DFT results

AuCu$_{2}$InSn$_{4}$ (P$\bar{3}$m1) / PBEsol / single-crystal elastic constant C33 111.3 GPa / single-crystal elastic constant C44 24.04 GPa / isotropic Poisson ratio (VRH) 0.370 / polycrystalline longitudinal sound velocity 3.431 km/s / polycrystalline transverse sound velocity 1.560 km/s / elastic Debye temperature θ$_{D}$ 187.9 K
HgInPS (R3m) / r2SCAN / single-crystal elastic constant C33 117.0 GPa / single-crystal elastic constant C44 22.45 GPa / isotropic Poisson ratio (VRH) 0.321 / polycrystalline longitudinal sound velocity 3.979 km/s / polycrystalline transverse sound velocity 2.045 km/s / elastic Debye temperature θ$_{D}$ 230.5 K
PbTl2Se2O8 (R-3m) / PBEsol / single-crystal elastic constant C33 50.83 GPa / single-crystal elastic constant C44 11.08 GPa / isotropic Poisson ratio (VRH) 0.383 / polycrystalline longitudinal sound velocity 2.604 km/s / polycrystalline transverse sound velocity 1.136 km/s / elastic Debye temperature θ$_{D}$ 150.8 K
ZnIn$_{2}$GeO$_{6}$ (R3) / PBEsol / single-crystal elastic constant C33 196.0 GPa / single-crystal elastic constant C44 47.10 GPa / isotropic Poisson ratio (VRH) 0.323 / polycrystalline longitudinal sound velocity 5.770 km/s / polycrystalline transverse sound velocity 2.949 km/s / elastic Debye temperature θ$_{D}$ 439.1 K
Au$_{5}$Ag (P$\bar{6}$2m) / PBEsol / single-crystal elastic constant C33 225.8 GPa / single-crystal elastic constant C44 25.96 GPa / isotropic Poisson ratio (VRH) 0.410 / polycrystalline longitudinal sound velocity 3.387 km/s / polycrystalline transverse sound velocity 1.321 km/s / elastic Debye temperature θ$_{D}$ 173.7 K
W$_{2}$AlC (P6$_{3}$/mmc) / r2SCAN / single-crystal elastic constant C33 373.1 GPa / single-crystal elastic constant C44 141.6 GPa / isotropic Poisson ratio (VRH) 0.295 / polycrystalline longitudinal sound velocity 5.359 km/s / polycrystalline transverse sound velocity 2.891 km/s / elastic Debye temperature θ$_{D}$ 406.7 K
Ti$_{6}$Ga$_{2}$C (P4/mmm) / r2SCAN / single-crystal elastic constant C33 202.9 GPa / single-crystal elastic constant C44 86.97 GPa / isotropic Poisson ratio (VRH) 0.255 / polycrystalline longitudinal sound velocity 6.835 km/s / polycrystalline transverse sound velocity 3.919 km/s / elastic Debye temperature θ$_{D}$ 523.9 K
Hf$_{2}$Co$_{3}$Si (P6$_{3}$/mmc) / r2SCAN / single-crystal elastic constant C33 382.0 GPa / single-crystal elastic constant C44 65.98 GPa / isotropic Poisson ratio (VRH) 0.288 / polycrystalline longitudinal sound velocity 5.454 km/s / polycrystalline transverse sound velocity 2.978 km/s / elastic Debye temperature θ$_{D}$ 416.7 K
TaPt$_{6}$Sn (P4/mmm), in the TaPt$_{6}$Ga lattice / PBEsol / single-crystal elastic constant C33 418.8 GPa / single-crystal elastic constant C44 103.9 GPa / isotropic Poisson ratio (VRH) 0.354 / polycrystalline longitudinal sound velocity 4.708 km/s / polycrystalline transverse sound velocity 2.238 km/s / elastic Debye temperature θ$_{D}$ 303.1 K
In$_{3}$GaN$_{4}$ (I$\bar{4}$2m) / r2SCAN / single-crystal elastic constant C33 197.9 GPa / single-crystal elastic constant C44 98.34 GPa / isotropic Poisson ratio (VRH) 0.310 / Vickers hardness (empirical model) 9.934 GPa / polycrystalline longitudinal sound velocity 5.952 km/s / polycrystalline transverse sound velocity 3.125 km/s
Nb$_{5}$Se$_{4}$ (I4/m), in the Hf$_{5}$Se$_{4}$ lattice / PBEsol / single-crystal elastic constant C33 137.9 GPa / single-crystal elastic constant C44 56.62 GPa / isotropic Poisson ratio (VRH) 0.192 / polycrystalline longitudinal sound velocity 4.206 km/s / polycrystalline transverse sound velocity 2.598 km/s / elastic Debye temperature θ$_{D}$ 311.5 K [measured: unstrained Nb5Se4 (I4/m): Debye temperature = 298 K (polycrystal, calorimetric, low-temperature heat capacity)]
InRuNi$_{2}$C (P4/mmm) / r2SCAN / single-crystal elastic constant C33 479.7 GPa / single-crystal elastic constant C44 76.93 GPa / isotropic Poisson ratio (VRH) 0.324 / polycrystalline longitudinal sound velocity 5.994 km/s / polycrystalline transverse sound velocity 3.060 km/s / elastic Debye temperature θ$_{D}$ 444.6 K
BaIn$_{2}$O$_{4}$ (R$\bar{3}$m) / vdW-DF2 / single-crystal elastic constant C33 157.5 GPa / single-crystal elastic constant C44 36.16 GPa / isotropic Poisson ratio (VRH) 0.349
CdI2-type NiO$_{2}$, initial structure: C2/m / rev-vdW-DF2 / single-crystal elastic constant C33 39.63 GPa / single-crystal elastic constant C44 11.06 GPa / E − E(P$\bar{3}$m1) 0.01 meV per atom / isotropic Poisson ratio (VRH) 0.245
1T-HfSe$_{2}$ / r2SCAN+D3(BJ) / single-crystal elastic constant C33 37.49 GPa / single-crystal elastic constant C44 10.93 GPa / isotropic Poisson ratio (VRH) 0.214
Ir$_{2}$Ga$_{2}$Sn (P$\bar{3}$m1) / HSE12 / single-crystal elastic constant C33 296.1 GPa / single-crystal elastic constant C44 37.37 GPa / isotropic Poisson ratio (VRH) 0.364 / polycrystalline longitudinal sound velocity 4.480 km/s / polycrystalline transverse sound velocity 2.073 km/s / elastic Debye temperature θ$_{D}$ 270.2 K
In2GaBN4 (I-42m) / PBEsol / single-crystal elastic constant C33 293.9 GPa / single-crystal elastic constant C44 117.6 GPa / isotropic Poisson ratio (VRH) 0.284 / polycrystalline longitudinal sound velocity 6.852 km/s / polycrystalline transverse sound velocity 3.764 km/s / elastic Debye temperature θ$_{D}$ 553.8 K
YRh$_{2}$GaGe (P4/nmm), in the YRh$_{2}$GaSi lattice / PBEsol / single-crystal elastic constant C33 226.7 GPa / single-crystal elastic constant C44 44.38 GPa / isotropic Poisson ratio (VRH) 0.395 / polycrystalline longitudinal sound velocity 5.130 km/s / polycrystalline transverse sound velocity 2.139 km/s / elastic Debye temperature θ$_{D}$ 282.2 K
AgCdSbS$_{4}$ (I$\bar{4}$) / PBEsol / single-crystal elastic constant C33 37.40 GPa / single-crystal elastic constant C44 16.93 GPa / isotropic Poisson ratio (VRH) 0.308 / polycrystalline longitudinal sound velocity 2.981 km/s / polycrystalline transverse sound velocity 1.571 km/s / elastic Debye temperature θ$_{D}$ 177.5 K
Ba$_{2}$Ag$_{4}$InGe$_{3}$ (P$\bar{4}$m2), in the Ba$_{2}$Ag$_{4}$InSn$_{3}$ lattice / r2SCAN / single-crystal elastic constant C33 50.80 GPa / single-crystal elastic constant C44 19.70 GPa / isotropic Poisson ratio (VRH) 0.268 / polycrystalline longitudinal sound velocity 2.942 km/s / polycrystalline transverse sound velocity 1.656 km/s / elastic Debye temperature θ$_{D}$ 183.4 K
β-InSe (P63/mmc), started as P63/mmc / vdW-DF3-opt2 / single-crystal elastic constant C33 35.30 GPa / single-crystal elastic constant C44 8.24 GPa / isotropic Poisson ratio (VRH) 0.275
ScOF (R-3m) / r2SCAN / single-crystal elastic constant C33 197.6 GPa / single-crystal elastic constant C44 110.2 GPa / isotropic Poisson ratio (VRH) 0.317 / polycrystalline longitudinal sound velocity 7.944 km/s / polycrystalline transverse sound velocity 4.114 km/s / elastic Debye temperature θ$_{D}$ 620.0 K
Zr$_{6}$CBi (R$\bar{3}$), in the Zr$_{6}$CSb lattice / PBEsol / single-crystal elastic constant C33 198.4 GPa / single-crystal elastic constant C44 49.75 GPa / isotropic Poisson ratio (VRH) 0.304 / polycrystalline longitudinal sound velocity 4.873 km/s / polycrystalline transverse sound velocity 2.587 km/s / elastic Debye temperature θ$_{D}$ 315.8 K
W$_{2}$IrCo$_{2}$Si$_{4}$ (P3m1) / PBEsol / single-crystal elastic constant C33 343.9 GPa / single-crystal elastic constant C44 76.77 GPa / isotropic Poisson ratio (VRH) 0.333 / polycrystalline longitudinal sound velocity 5.678 km/s / polycrystalline transverse sound velocity 2.838 km/s / elastic Debye temperature θ$_{D}$ 389.1 K
ZnIn$_{2}$GeN$_{4}$ (I$\bar{4}$2m) / LDA / single-crystal elastic constant C33 209.0 GPa / single-crystal elastic constant C44 100.4 GPa / isotropic Poisson ratio (VRH) 0.310 / polycrystalline longitudinal sound velocity 6.109 km/s / polycrystalline transverse sound velocity 3.203 km/s / elastic Debye temperature θ$_{D}$ 452.3 K
Nb$_{4}$Ag (I4/m) / r2SCAN / single-crystal elastic constant C33 227.7 GPa / single-crystal elastic constant C44 50.24 GPa / isotropic Poisson ratio (VRH) 0.355 / polycrystalline longitudinal sound velocity 5.059 km/s / polycrystalline transverse sound velocity 2.399 km/s / elastic Debye temperature θ$_{D}$ 306.2 K
K$_{2}$AlH$_{5}$ (P4/mmm) / LDA / single-crystal elastic constant C33 76.39 GPa / single-crystal elastic constant C44 20.91 GPa / isotropic Poisson ratio (VRH) 0.206 / polycrystalline longitudinal sound velocity 5.527 km/s / polycrystalline transverse sound velocity 3.364 km/s / elastic Debye temperature θ$_{D}$ 457.0 K
Ca$_{2}$ZnO$_{3}$ (P$\bar{3}$m1) / vdW-DF-C09 / single-crystal elastic constant C33 231.1 GPa / single-crystal elastic constant C44 61.29 GPa / isotropic Poisson ratio (VRH) 0.328 / polycrystalline longitudinal sound velocity 6.679 km/s / polycrystalline transverse sound velocity 3.380 km/s / elastic Debye temperature θ$_{D}$ 490.6 K
Ba$_{2}$CdO$_{3}$ (I4/mmm), in the Sr$_{2}$CdO$_{3}$ lattice / r2SCAN / single-crystal elastic constant C33 281.9 GPa / single-crystal elastic constant C44 9.85 GPa / isotropic Poisson ratio (VRH) 0.401
BaPtIrSi$_{2}$ (I$\bar{4}$m2) / PBEsol / single-crystal elastic constant C33 65.41 GPa / single-crystal elastic constant C44 51.89 GPa / isotropic Poisson ratio (VRH) 0.226 / polycrystalline longitudinal sound velocity 3.932 km/s / polycrystalline transverse sound velocity 2.339 km/s / elastic Debye temperature θ$_{D}$ 282.8 K
Fr2TiH6 (P-3m1), on the lattice of Fr2HfH6 / PBEsol / single-crystal elastic constant C33 12.18 GPa / single-crystal elastic constant C44 8.10 GPa / isotropic Poisson ratio (VRH) 0.217 / polycrystalline longitudinal sound velocity 2.090 km/s / polycrystalline transverse sound velocity 1.257 km/s / elastic Debye temperature θ$_{D}$ 154.5 K
V$_{2}$PtNi$_{3}$ (P4/mmm) / HSE06 / single-crystal elastic constant C33 328.0 GPa / single-crystal elastic constant C44 107.2 GPa / isotropic Poisson ratio (VRH) 0.352 / polycrystalline longitudinal sound velocity 5.577 km/s / polycrystalline transverse sound velocity 2.668 km/s / elastic Debye temperature θ$_{D}$ 389.5 K